First-principles data

Compound & Space group & System & Method & Result & lab value \\
\hline
tetragonal In (indium) & I4/mmm, No. 139 & at 4 GPa & r2SCAN+rVV10 & N(E) within ~0.2 eV of EF 0.408 states/eV per atom; ⟨vF⟩ 17.01 10⁵ m/s & - \\
hexagonal AuIr & P6̄m2, No. 187 & - & BLYP & N(E) within ~0.2 eV of EF 1.328 states/eV per atom; ⟨vF⟩ 3.315 10⁵ m/s; near-EF spin polarization -6.89 %; maximum site-projected spin moment 0.306 μB; free-carrier plasma energy averaged over all directions 6.548 eV; Drude plasma frequency for light polarized in the basal plane 6.771 eV & - \\
kotulskite (PdTe) & P63/mmc & -3.6% uniaxial strain along [0001] & r2SCAN meta-GGA & N(E) within ~0.2 eV of EF 0.485 states/eV per atom; ⟨vF⟩ 6.168 10⁵ m/s; free-carrier plasma energy averaged over all directions 6.092 eV; Drude plasma frequency for light polarized in the basal plane 5.591 eV; Drude plasma energy ħω_p along the c axis 6.987 eV; (ρλ)_avg over directions 9.365 10⁻¹⁶ Ω m² & - \\
trigonal AgSn₃ & P3̄m1, No. 164 & on the lattice of AgIn3 & AM05 & N(E) within ~0.2 eV of EF 0.489 states/eV per atom & - \\
alpha-titanium & P6₃/mmc, No. 194 & at 4.5 GPa & DFT (PBEsol) & N(E) within ~0.2 eV of EF 1.026 states/eV per atom; free-carrier plasma energy averaged over all directions 4.067 eV; Drude plasma frequency for light polarized in the basal plane 4.024 eV; Drude plasma energy ħω_p along the c axis 4.153 eV; (ρλ)_avg over directions 11.05 10⁻¹⁶ Ω m²; resistivity–mean free path product in the basal plane 12.11 10⁻¹⁶ Ω m² & Ti (P63/mmc) at ambient pressure: plasma energy 2.52 eV (Drude fit by eye to infrared optical constants) \\
trigonal MoTaTi & P3m1, No. 156 & - & AM05 & N(E) within ~0.2 eV of EF 1.123 states/eV per atom & - \\
tetragonal AlCo₂Mo & P4/mmm, No. 123 & - & DFT (PBEsol) & N(E) within ~0.2 eV of EF 0.475 states/eV per atom; ⟨vF⟩ 3.847 10⁵ m/s; Hill shear modulus 144.4 GPa; Hill Young's modulus EH 359.9 GPa; elastic stiffness coefficient c11 447.5 GPa; elastic stiffness coefficient c12 108.8 GPa & - \\
trigonal Pb₂Te₃Zn & P3̄m1, No. 164 & - & DFT-LDA & N(E) within ~0.2 eV of EF 0.113 states/eV per atom & - \\
hexagonal CNbRuZr & P6̄m2, No. 187 & on the lattice of NbMoRuC & r2SCAN meta-GGA & N(E) within ~0.2 eV of EF 0.524 states/eV per atom & - \\
hexagonal CuIr & P6̄m2, No. 187 & - & DFT-LDA & N(E) within ~0.2 eV of EF 1.125 states/eV per atom; Hill shear modulus 102.1 GPa; Hill Young's modulus EH 273.6 GPa; elastic stiffness coefficient c11 495.8 GPa; elastic stiffness coefficient c12 233.0 GPa; elastic stiffness coefficient c13 176.2 GPa & - \\
L12 Ag₃Mg & - & -0.8% biaxial strain in the (001) plane & DFT (PBEsol) & N(E) within ~0.2 eV of EF 0.278 states/eV per atom; ⟨vF⟩ 12.36 10⁵ m/s; free-carrier plasma energy averaged over all directions 8.653 eV; Drude plasma frequency for light polarized in the basal plane 8.609 eV; Drude plasma energy ħω_p along the c axis 8.740 eV; (ρλ)_avg over directions 8.588 10⁻¹⁶ Ω m² & - \\
B2 RuV & - & +1.8% shear strain between [001] and [110] & DFT-LDA & N(E) within ~0.2 eV of EF 1.583 states/eV per atom; ⟨vF⟩ 3.059 10⁵ m/s & - \\